PET-OMAD-S (machine-learned potential) run on W3Ge2Si4 (C2/m) finished: atomic volume = 13.9 Å³/atom
PBE run on zinc-blende InSb (F-43m, No. 216) finished: atomic volume = 36.5 Å³/atom; vs lab value: volume = 33.85 Å³/atom (diffraction)
MACE-MPA-0 (machine-learned potential) run on scandium oxide (Sc2O3) (R-3, No. 148) finished: atomic volume = 12.6 Å³/atom; vs lab value: Sc2O3 (Ia-3): volume = 11.96 Å³/atom (diffraction)
MEAM (force field) run on intermetallic Fe2CoNi (Pmma, No. 51) (remark: doubtful: it relaxed to a cell whose proportions differ from the given one's by over 8%) finished: atomic volume = 11.5 Å³/atom
PBE run on hafnium titanium oxide (HfTiO4) (Pc, No. 7) finished: atomic volume = 11.0 Å³/atom
MACE-MPA-0 (machine-learned potential) run on L21 MnAu2Al finished: atomic volume = 16.3 Å³/atom
PBE run on YGaO3 (R-3c) finished: atomic volume = 11.4 Å³/atom
PBE run on LiPd2Sb (Fm-3m) finished: atomic volume = 16.1 Å³/atom
PBEsol run on TaW (P2/m) finished: atomic volume = 16.5 Å³/atom
bond-order (force field) run on Cd4 Se1 Te3 (R3m, No. 160) finished: atomic volume = 32.3 Å³/atom
MACE-MPA-0 (machine-learned potential) run on InCu3O2 (R-3m) finished: atomic volume = 16.0 Å³/atom
r2SCAN run on tantalum molybdenum carbide (Ta3Mo2C5) (Immm, No. 71) finished: atomic volume = 10.8 Å³/atom
MACE-MPA-0+D3(BJ) (machine-learned potential) run on aluminum gallium arsenide (AlGaAs2) (Cm, No. 8) finished: atomic volume = 22.9 Å³/atom
vdW-DF2 run on AlBP2 (Cm) finished: atomic volume = 17.0 Å³/atom
Stillinger-Weber (force field) run on Cd1 Hg1 S1 Se1 (R3m, No. 160) finished: atomic volume = 26.4 Å³/atom
r2SCAN run on Bi1 Ge1 Sb1 Te4 (C2/m, No. 12) finished: atomic volume = 30.8 Å³/atom
PBEsol run on titanium tantalum silicide (TiTaSi4) (F222, No. 22) finished: atomic volume = 14.0 Å³/atom
PBE+D3(BJ) run on bismuth telluride (Bi2Te3) (R-3m, No. 166) finished: atomic volume = 33.4 Å³/atom; vs lab value: volume = 33.95 Å³/atom (diffraction)
MACE-MPA-0 (machine-learned potential) run on lutetium cobalt boride (LuCo3B2) (P6/mmm, No. 191) finished: atomic volume = 10.6 Å³/atom; vs lab value: volume = 10.77 Å³/atom (diffraction)
revPBE run on Ge1 Si3 (P2/m, No. 10) finished: atomic volume = 21.5 Å³/atom
revTPSS run on Al2 As1 In2 P3 (Amm2, No. 38) finished: atomic volume = 23.6 Å³/atom
SevenNet-l3i5 (machine-learned potential) run on Co2 Li4 Mn1 P4 V1 (I-42m, No. 121) finished: atomic volume = 13.8 Å³/atom
PBE run on intermetallic NiIr (P4/mmm, No. 123) finished: atomic volume = 12.8 Å³/atom
PBEsol run on Al1 As1 N2 O1 (Cc, No. 9) finished: atomic volume = 13.7 Å³/atom